Computed values

According to DFT-PBEsol, D022-TiGa3 in I4/mmm, tetragonal has a theoretical density of 7.014 g cm⁻³, an average nearest-neighbor distance ⟨d_NN⟩ of 2.648 angstrom, a lattice parameter a of 3.745 angstrom, a c of 8.677 angstrom and a Ti-site bond length averaged over the 12 nearest neighbours of 2.793 angstrom. Experimentally, TiGa3 (I4/mmm) has a = 3.795, c = 8.748 Å (diffraction).
According to DFT-r2SCAN, Cs2AuSbCl6 in Fm-3m, cubic has a theoretical density of 4.341 g cm⁻³, an average nearest-neighbor distance ⟨d_NN⟩ of 2.881 angstrom, a lattice parameter a of 10.69 angstrom and an Au-site bond length averaged over the 6 nearest neighbours of 2.690 angstrom.
According to DFT-PBEsol, ScPt2Sn in Fm-3m, cubic has a theoretical density of 13.19 g cm⁻³, an average nearest-neighbor distance ⟨d_NN⟩ of 2.829 angstrom, a lattice parameter a of 6.533 angstrom and a Pt-site bond length averaged over the 8 nearest neighbours of 2.829 angstrom. When it is measured, a = 6.514 Å (diffraction).
At the DFT-PBEsol level, MoVC2 in R-3m, rhombohedral shows a theoretical density of 7.506 g cm⁻³, an average nearest-neighbor distance ⟨d_NN⟩ of 2.096 angstrom, a lattice parameter a of 2.989 angstrom, a c of 14.66 angstrom and a Mo-site bond length averaged over the 6 nearest neighbours of 2.153 angstrom.
According to DFT-PBEsol, rock-salt TiC has a theoretical density of 5.021 g cm⁻³, an average nearest-neighbor distance ⟨d_NN⟩ of 2.147 angstrom, a lattice parameter a of 4.295 angstrom and a Ti-site bond length averaged over the 6 nearest neighbours of 2.147 angstrom. Measurements on it find a density of 4.95 g/cm³ and a = 4.328 Å (B1 (NaCl), MC_x).
According to DFT-PBEsol, ScAg2Al in Fm-3m, cubic has a theoretical density of 6.923 g cm⁻³, an average nearest-neighbor distance ⟨d_NN⟩ of 2.819 angstrom, a lattice parameter a of 6.511 angstrom and a Sc-site bond length averaged over the 8 nearest neighbours of 2.819 angstrom. Measurements on it find a = 6.564 Å.
According to DFT-PBEsol, LaAgPb2 in P4/nmm, tetragonal has a theoretical density of 10.29 g cm⁻³, an average nearest-neighbor distance ⟨d_NN⟩ of 3.131 angstrom, a lattice parameter a of 4.674 angstrom, a c of 9.769 angstrom and an average Pb-site bond length (first coordination sphere) of 3.262 angstrom.
According to DFT-PBEsol, MgCd2S3 in I-4m2, tetragonal has a theoretical density of 3.981 g cm⁻³, an average nearest-neighbor distance ⟨d_NN⟩ of 2.486 angstrom, a lattice parameter a of 4.092 angstrom, a c of 17.20 angstrom and a S-site bond length averaged over the 4 nearest neighbours of 2.499 angstrom.
According to DFT-PBEsol, Heusler ZrNi2In has a theoretical density of 8.878 g cm⁻³, an average nearest-neighbor distance ⟨d_NN⟩ of 2.698 angstrom, a lattice parameter a of 6.231 angstrom and an In-site bond length averaged over the 8 nearest neighbours of 2.698 angstrom. In experiments on ZrNi2In (Fm-3m), a = 6.288 Å.
At the DFT-PBEsol level, B2 ZrRu in Pm-3m, cubic shows a theoretical density of 9.450 g cm⁻³, an average nearest-neighbor distance ⟨d_NN⟩ of 2.800 angstrom, a lattice parameter a of 3.233 angstrom and a Zr-site bond length averaged over the 8 nearest neighbours of 2.800 angstrom. Experiment gives ZrRu (Pm-3m) a = 3.25 Å (CsCl type).
According to DFT-PBEsol, MgZnAl4O8 in F-43m, cubic has a theoretical density of 4.067 g cm⁻³, an average nearest-neighbor distance ⟨d_NN⟩ of 1.923 angstrom, a lattice parameter a of 8.102 angstrom, a mean bond length at the Mg site for 4-fold coordination of 1.944 angstrom and a mean bond length at the Zn site for 4-fold coordination of 1.951 angstrom.
At the DFT-PBEsol level, Ag2Ga3 in P-3m1, trigonal (remark: doubtful) shows a theoretical density of 7.719 g cm⁻³.
According to DFT-PBEsol, CaMg2SbAs in P3m1, trigonal (periodic 3/3 multilayer) has a theoretical density of 3.736 g cm⁻³, an average nearest-neighbor distance ⟨d_NN⟩ of 2.816 angstrom, a lattice parameter a of 4.492 angstrom, a c of 21.77 angstrom, a mean bond length at the Sb site for 7-fold coordination of 2.975 angstrom and a mean bond length at the As site for 7-fold coordination of 2.877 angstrom.
According to DFT-PBEsol, Sc2Ge in P63/mmc, hexagonal has a theoretical density of 4.744 g cm⁻³, an average nearest-neighbor distance ⟨d_NN⟩ of 2.799 angstrom, a lattice parameter a of 4.732 angstrom, a c of 5.867 angstrom and a Ge-site bond length averaged over the 11 nearest neighbours of 2.970 angstrom.
At the DFT-PBEsol level, zinc-blende InP in F-43m, cubic (-1.5% uniaxial strain parallel to [001]) shows a theoretical density of 4.786 g cm⁻³, an average nearest-neighbor distance ⟨d_NN⟩ of 2.542 angstrom, a minimum first-shell coordination distance d_min of In of 2.542 angstrom, a maximum distance from In to its first-shell neighbors of 2.542 angstrom and a ⟨ε_⊥⟩ of 0.544 %. In the lab, unstrained InP (F-43m) shows a density of 4.787 g/cm³ (300 K).
At the DFT-PBEsol level, fluorite CdF2 shows a theoretical density of 6.428 g cm⁻³, an average nearest-neighbor distance ⟨d_NN⟩ of 2.328 angstrom, a lattice parameter a of 5.377 angstrom and a Cd-site bond length averaged over the 8 nearest neighbours of 2.328 angstrom. In the lab, CdF2 (Fm-3m) shows a density of 6.33 g/cm³ (298 K) and a = 5.398 Å (CaF2 type, powder, 303 K, X-ray diffraction).
According to DFT-PBEsol, MgAl2Se4 spinel has a theoretical density of 4.234 g cm⁻³, an average nearest-neighbor distance ⟨d_NN⟩ of 2.547 angstrom, a lattice parameter a of 10.73 angstrom and a Se-site bond length averaged over the 4 nearest neighbours of 2.559 angstrom.
At the DFT-PBEsol level, RbN2 in I4/mmm, tetragonal shows a theoretical density of 3.007 g cm⁻³, an average nearest-neighbor distance ⟨d_NN⟩ of 1.722 angstrom, a lattice parameter a of 4.284 angstrom, a c of 6.829 angstrom and an average N-site bond length (first coordination sphere) of 1.167 angstrom.
At the DFT-PBEsol level, Ta2RuPt in I4/mmm, tetragonal shows a theoretical density of 17.43 g cm⁻³, an average nearest-neighbor distance ⟨d_NN⟩ of 2.788 angstrom, a lattice parameter a of 4.037 angstrom, a c of 7.694 angstrom and a Pt-site bond length averaged over the 12 nearest neighbours of 2.810 angstrom.
At the DFT-PBEsol level, KTaO3 in Pm-3m (+0.75% biaxial strain in the (001) plane) shows a theoretical density of 6.920 g cm⁻³, an average nearest-neighbor distance ⟨d_NN⟩ of 2.166 angstrom, a minimum first-shell coordination distance d_min of Ta of 1.990 angstrom, a maximum distance from Ta to its first-shell neighbors of 2.010 angstrom and a strain perpendicular to the (001) plane of -0.252 %. When unstrained KTaO3 (perovskite type, Pm-3m) is measured, the density is 7.013 g/cm³ (X-ray cell volume).
According to DFT-PBEsol, antiperovskite Sc3InC in Pm-3m has a theoretical density of 4.750 g cm⁻³, an average nearest-neighbor distance ⟨d_NN⟩ of 2.440 angstrom, a lattice parameter a of 4.506 angstrom and a C-site bond length averaged over the 6 nearest neighbours of 2.253 angstrom. When it is measured, a = 4.54 Å (powder).
According to DFT-r2SCAN, WGeC2 in P3m1, trigonal has a theoretical density of 9.307 g cm⁻³, an average nearest-neighbor distance ⟨d_NN⟩ of 2.004 angstrom, a lattice parameter a of 3.183 angstrom, a c of 5.705 angstrom and a Ge-site bond length averaged over the 4 nearest neighbours of 1.986 angstrom.
At the DFT-PBEsol level, GaAl2AsP2 in P3m1, trigonal shows a theoretical density of 3.408 g cm⁻³, an average nearest-neighbor distance ⟨d_NN⟩ of 2.380 angstrom, a lattice parameter a of 3.912 angstrom, a c of 9.580 angstrom and an As-site bond length averaged over the 4 nearest neighbours of 2.427 angstrom.
According to DFT-PBEsol, rock-salt ScSb in Fm-3m, cubic has a theoretical density of 5.663 g cm⁻³, an average nearest-neighbor distance ⟨d_NN⟩ of 2.902 angstrom, a lattice parameter a of 5.804 angstrom and a Sb-site bond length averaged over the 6 nearest neighbours of 2.902 angstrom. In the lab, it shows a = 5.85 Å (rock salt).